Simulation summary

IrAl₅ (I4/mcm, No. 140) by DFT (r2SCAN) => total magnetic moment per atom 0.0 Bohr magnetons per atom
Nb₆IrAu (Pm3̄, No. 200), (110) slab by DFT (r2SCAN) => E_vac − E_F 4.0 eV
RbCu₂I₃ (Pnma, No. 62), (111) slab by DFT (r2SCAN) => surface energy 0.1 J m-2
EuSbO4 (P21/c), (100) surface by r2SCAN+rVV10 => VBM depth below vacuum 5.2 eV
CaCd₁₁Zn₄Se₁₆ (I4̄2m, No. 121) by r2SCAN+rVV10 => volume per atom 27 Å³ per atom
Ta3V3C (Fd-3m), (111) surface by the study of adsorption in BEEF-vdW (on RPBE's structures) => BEEF-vdW ensemble standard deviation of the CO adsorption energy 0.24 eV
ordoñezite (zinc antimonate) by hybrid DFT (HSE06) => HSE06 minimum same-k energy spacing from the lowest conduction band to the next near the conduction band minimum (up to 5 eV) 2.47 eV
K₂Mo₃O₁₀ (dipotassium trimolybdate) (C2/c, No. 15) by DFT (r2SCAN) => volume per atom 16 Å³ per atom; vs expt.: volume 16.02 Å³/atom (diffraction)
HfSn₂O₆ (Pnnm, No. 58) by DFT (r2SCAN) => formation enthalpy -2.5 eV atom⁻¹
KCuSe₄ (P2₁2₁2₁, No. 19) by r2SCAN+rVV10 => shear modulus 14 GPa, Young's modulus of elasticity 34 GPa
Ca₃Ir₂Ge₂ (Pbcm, No. 57) by DFT (r2SCAN) => lowest E_f (antisite pair) 1.62 eV
Sr₃Ga₂O₆ (I4/mmm, No. 139) by DFT (r2SCAN) => minimum surface energy among terminations of the (001) plane 0.747 J m-2
HfZrC2 (R-3m), (10-14) surface by RPBE (remark: on (10−14), O next to Hf, H to C) => RPBE dissociative adsorption energy of H₂O (adjacent fragments) -0.71 eV
SrCuIn₄ (Cmcm, No. 63) by DFT (r2SCAN) => B_0 50 GPa
Ti₄GeN₃ (P6₃/mmc, No. 194) by DFT (r2SCAN) => total magnetic moment per atom 0.0 Bohr magnetons per atom
Ti₂Si (I4/mcm, No. 140) by DFT (PBEsol) => total magnetic moment per atom 0.0 Bohr magnetons per atom
MnAl6Si2 (P-62m) by DFT (r2SCAN) => B_0 92 GPa
CuCd2InSe4 (Cm) by r2SCAN+rVV10 => degree of elongation of the equilibrium particle shape 1.38, particle flatness (Wulff model) 1.021, Wulff area fraction of the main facet family 19 %, weighted surface energy of the Wulff shape 0.50 J m-2, E_form (5 nm NP) -0.498 eV atom⁻¹, Wulff shape sphericity Ψ 0.94
HgCrO4 (Cmcm) by DFT (r2SCAN) => formation enthalpy -1.3 eV atom⁻¹
Mg8Al8AsO8N7 (P1) by DFT (r2SCAN) => ε_∞ (r2SCAN) 3.85
MnFe₃Al₄ (P4/mmm, No. 123) by DFT (r2SCAN) => max. atomic moment 3.13 μ_B, volume magnetization μ_0M 0.07 T, magnitude of the spin polarisation P at the Fermi energy 2 %
Ca7Mo4O19 (C2/m) by DFT (r2SCAN) => formation enthalpy -2.8 eV atom⁻¹
ordered Mg₀.₂₅Cd₀.₇₅Se (P4̄3m, No. 215) by the study of doping limits (r2SCAN+rVV10, against HSE06's band edges) => n-type pinning energy below the CBM -0.63 eV, p-type Fermi-level pinning energy above the valence-band maximum 0.08 eV, max(n-type doping limit below CBM, p-type doping limit above VBM) 0.08 eV
Ta₂Mo₂C₃ (C2/m, No. 12), dilute solid solution of arsenic by DFT (r2SCAN) => Mo-site substitutional solution enthalpy of As 3.36 eV, heat of solution of arsenic on the molybdenum sublattice at the solubility limit 3.97 eV, As_Mo defect relaxation volume ΔV_rel 3.7 Å³
Sc₂PdIn (P4/mmm, No. 123), (001) slab by DFT (r2SCAN) => surface energy 1.4 J m-2
Mn₂Fe₅Al (P4/mmm, No. 123), (113) slab by DFT (r2SCAN) => E_vac − E_F 4.5 eV
CdIn₂GeN₄ (I4̄2m, No. 121) by DD-RSH-CAM with spin-orbit coupling => theoretical energy gap 1.2 eV
Sc3Ni2 (R-3), (0001) surface, no spin by DFT (r2SCAN) => surface energy 1.4 J m-2
TaMnSi (P6̄2m, No. 189), (131) slab by DFT (r2SCAN) => surface energy 2.3 J m-2
AgPtAsS₂ (Cmc2₁, No. 36) by r2SCAN+rVV10 => total magnetic moment per atom 0.0 Bohr magnetons per atom
Ba3Dy2O6 (I4/mmm) by DFT (r2SCAN) (remark: 4f moments left out) => total magnetic moment per atom 0.0 Bohr magnetons per atom
Zn₃BeO₄ (Pmn2₁, No. 31), elements: metals by hybrid DFT (HSE06) => lowest E_f (antisite pair) 0.60 eV